CdSeTeZn in R3m, under biaxial strain of +1.2% in the (10-10) plane by Stillinger-Weber (force field) => average volume per atom 28 Å³/atom
Co2FeNi in I4/mmm by EAM (force field) => average volume per atom 11 Å³/atom
GaAlN2 in P3m1, -1% biaxial strain in the (0001) plane by PBE => average volume per atom 11 Å³/atom
HfTaGe2 in P4/mmm by PBEsol => average volume per atom 18 Å³/atom
AlBBaF2O3 in P-62c, under biaxial strain of -0.5% in the (0001) plane by PET-OMAD-S (machine-learned potential) => average volume per atom 12 Å³/atom [measured: unstrained AlBBaF2O3 (P63/m): volume = 12.12 Å³/atom (diffraction)]
C3Si7 in Imm2 by GFN1-xTB (tight binding) => average volume per atom 15 Å³/atom
VCoSi in F-43m, -2% biaxial strain in the (001) plane by SevenNet-l3i5 (machine-learned potential) => average volume per atom 13 Å³/atom [measured: unstrained VCoSi (Pnma): volume = 12.23 Å³/atom (293 K, diffraction)]
As4BIn5PSb in Pm by PET-OMat-S (machine-learned potential) => average volume per atom 27 Å³/atom
O8Si3Sn in C2/m, at p = 6 GPa by rigid-ion Morse (force field) => average volume per atom 9 Å³/atom
beta-quartz silicon dioxide, uniaxially strained by +1.5% along [1-100] by non-SCC DFTB (tight binding) => average volume per atom 13 Å³/atom [measured: unstrained SiO2 (P6222): volume = 13.23 Å³/atom (diffraction)]
MgTi2O4 in Fd-3m, -0.8% biaxial strain in the (001) plane by PBEsol => average volume per atom 11 Å³/atom
CdMgO6Zn4 in P2/m by PBEsol => average volume per atom 10 Å³/atom
YScO3 in P2/m by PBEsol => average volume per atom 12 Å³/atom
CoFeO2 in P4/mmm, under biaxial strain of -1.5% in the (001) plane by PBEsol (remark: not the ground state) => average volume per atom 9 Å³/atom
magnesium orthogermanate (Mg2GeO4) in P-3m1, under biaxial strain of +0.5% in the (0001) plane by MACE-MPA-0 (machine-learned potential) => average volume per atom 11 Å³/atom [measured: unstrained Mg2GeO4 (Fd-3m): volume = 10.01 Å³/atom (diffraction)]
AlGa5N6 in P31m by PBE => average volume per atom 12 Å³/atom
Au5In3O4 in C2/m, at p = 5 GPa by PBE => average volume per atom 19 Å³/atom
BaO6SnZr2 in Pmm2 by PW91 => average volume per atom 15 Å³/atom
tetragonal rutile stannic oxide by PBEsol => average volume per atom 12 Å³/atom [measured: volume = 11.92 Å³/atom (diffraction)]
Ti5Al2C3 in R-3m, +0.5% uniaxial strain along [0001] by PET-MAD-S 1.6 (machine-learned potential) => average volume per atom 13 Å³/atom
BFN (Ba2FeNbO6) in P4/mmm, P4/mmm-ordered, unlike-pair fraction 33% by SevenNet-l3i5 (machine-learned potential) (remark: not the ground state) => average volume per atom 14 Å³/atom
HgMg2O4Zn in P4/mmm, under biaxial strain of +1.5% in the (100) plane by r2SCAN => average volume per atom 11 Å³/atom
GeO4Sn3 in C2/m by rev-vdW-DF2 => average volume per atom 18 Å³/atom
F4PbZn in Cmmm by SevenNet-0 (machine-learned potential) => average volume per atom 16 Å³/atom